Computed values

When CuO [P4_2/mmc] (+0.75% [001] uniaxial strain) is calculated with PET-OMAD-S (machine-learned potential), the volume is 10.7 A^3/atom. In the lab, unstrained CuO (C2/c) shows a volume of 10.13 Å³/atom (diffraction).
We ran PBE on CaSrHfSnO6 [Pmmm] and found that its volume is 13.9 A^3/atom.
When ScInAl2O6 [Cm] is calculated with PBEsol, the volume is 11.5 A^3/atom.
When PbHgSSe [Pmm2] (at p = 1.5 GPa) is calculated with PET-OMat-S (machine-learned potential), the volume is 26.9 A^3/atom.
When ScSr2VO6 [P4/mmm] (at p = 2 GPa) is calculated with PBE, the volume is 12.6 A^3/atom.
We ran PBEsol on Pb2HfTiO6 [R3m] and found that its volume is 13.2 A^3/atom.
When MgCd3O4 [P3m1] is calculated with PET-OMAD-S (machine-learned potential), the volume is 15.1 A^3/atom.
When rock-salt GeC [Fm-3m] (-1.5% biaxial strain in the (001) plane) is calculated with GFN1-xTB (tight binding), the volume is 10.4 A^3/atom.
We ran PBEsol on In3GaSb4 [P3m1] (biaxially strained by +1.5% in the (0001) plane) and found that its volume is 33.9 A^3/atom.
When VO2 [I4/m] is calculated with PBE, the volume is 12.1 A^3/atom. Experimentally, VO2 (P21/c) has a volume of 9.84 Å³/atom (diffraction).
When ZrMoO5 [Pm] (biaxially strained by -1% in the (010) plane) is calculated with revPBE, the volume is 14.0 A^3/atom.
We ran PBE on alpha-Sn and found that its volume is 36.8 A^3/atom. Measurements on it find a volume of 34.19 Å³/atom (diffraction).
We ran PBEsol on In6AlP2As5 [Cm] and found that its volume is 26.6 A^3/atom.
We ran PBEsol on Hg5Se2Te3 [R3m] and found that its volume is 33.1 A^3/atom.
We ran r2SCAN on Be12Pt [I4/mmm] (+0.75% [001] uniaxial strain) and found that its volume is 8.5 A^3/atom.
We ran revTPSS on CaGe2 [Cmmm] and found that its volume is 22.9 A^3/atom.
We ran SevenNet-l3i5 (machine-learned potential) on Pd6ZnBBi [P-6] and found that its volume is 15.3 A^3/atom.
We ran GFN1-xTB (tight binding) on Ni8GeSi3 [Imm2] (at p = 8 GPa) and found that its volume is 11.5 A^3/atom.
When CdZnSSe [P3m1] (biaxially strained by -2.25% in the (0001) plane) is calculated with Stillinger-Weber (force field), the volume is 22.9 A^3/atom.
When SnGeSi [P3m1] (-2.4% [0001] uniaxial strain) is calculated with PBE, the volume is 26.2 A^3/atom.
When Cd2SSe [P4/mmm] is calculated with PET-OMat-S (machine-learned potential), the volume is 22.3 A^3/atom.
When RbCl [Pm-3m] is calculated with RPBE, the volume is 35.0 A^3/atom. In the lab, RbCl (Fm-3m) shows a volume of 35.60 Å³/atom (diffraction).
We ran PBE on HgZnS2 [P6_3mc] (+2.25% [1-100] uniaxial strain) and found that its volume is 23.6 A^3/atom.
We ran PBEsol on Na6S5O [P3] (-1% uniaxial strain along [1-100]) and found that its volume is 21.4 A^3/atom.
We ran vdW-DF-C09 on trigonal Te [P3121] (at 1.5 GPa) and found that its volume is 31.3 A^3/atom. Experiment gives Te (P3121) at ambient pressure a volume of 34.00 Å³/atom (diffraction).
When w-AlN is calculated with rSCAN, the volume is 10.4 A^3/atom. In experiments on it, the volume is 10.43 Å³/atom (diffraction).
When NbMo2CN2 [P3m1] is calculated with SevenNet-0 (machine-learned potential), the volume is 10.7 A^3/atom.
We ran PBE+D3 on Ca2SSe [P-6m2] and found that its volume is 29.9 A^3/atom.
We ran PBEsol on TiSiO4 [F-43m] (at p = 6 GPa) and found that its volume is 19.7 A^3/atom.
When GeSi7 [Pmm2] (at 4 GPa) is calculated with Tersoff (force field), the volume is 19.6 A^3/atom.
When A15 V3Pt [Pm-3n] (biaxially strained by -1.5% in the (110) plane) is calculated with MEAM (force field), the volume is 13.9 A^3/atom. When unstrained V3Pt (Pm-3n) is measured, the volume is 13.95 Å³/atom (diffraction).
We ran PBE on Hf2TaNbC4 [Imm2] and found that its volume is 11.8 A^3/atom.